DFT-r2SCAN run on Pd2Al (space group Pnma) finished: length of lattice vector a = 5.439 Å, b = 4.081 Å, c lattice constant = 7.816 Å
QSGW with the vertex run on zirconium silicate (space group #141), r²SCAN-relaxed geometry finished: computed Eg = 8.11 eV [observed: band gap = 6.5 eV (body-centred tetragonal, approximate)]
rev-vdW-DF2 run on inverse spinel magnesium ferrite (space group #74) finished: atomic volume = 10.4 A^3/atom [observed: MgFe2O4 (P4122): volume = 9.98 Å³/atom (diffraction)]
DFT (LDA) run on strontium tetraborate (space group #31) finished: heat of formation = -3.00 eV per atom [observed: formation enthalpy = -3332.6 kJ/mol (orthorhombic, 298 K)]
B3LYP run on antifluorite lithium selenide finished: atomic volume = 18.2 A^3/atom [observed: volume = 18.05 Å³/atom (diffraction)]
revPBE run on Ca2AlNbO6 (space group P21/c) finished: heat of formation = -2.81 eV per atom
rVV10 run on PbVO₅SeF (space group #61) finished: atomic volume = 14.7 A^3/atom [observed: volume = 14.46 Å³/atom (293 K, diffraction)]
G0W0 from r²SCAN run on CsB3O5 (space group P212121), on the r2SCAN structure finished: computed Eg = 8.85 eV [observed: optical gap = 7.42 eV (absorption edge)]
r²SCAN+rVV10 run on orthorhombic YF3 (space group Pnma) finished: atomic volume = 11.8 A^3/atom [observed: volume = 11.96 Å³/atom (diffraction)]
PET-MAD (a learned potential that was trained on r²SCAN), at its own relaxed structure and not DFT's run on potassium hydride (space group #225) finished: atomic volume = 22.4 A^3/atom [observed: volume = 23.15 Å³/atom (diffraction)]
rev-vdW-DF2 run on w-indium nitride (remark: without LO-TO splitting) finished: top zone-centre optical mode = 550 1/cm [observed: InN (F-43m): highest zone-centre phonon = 457 cm⁻¹ (film, Raman scattering)]
r²SCANh run on wurtzite-derived Zn₂PN₃ finished: computed smallest valence-to-conduction band separation at the same k-point = 4.76 eV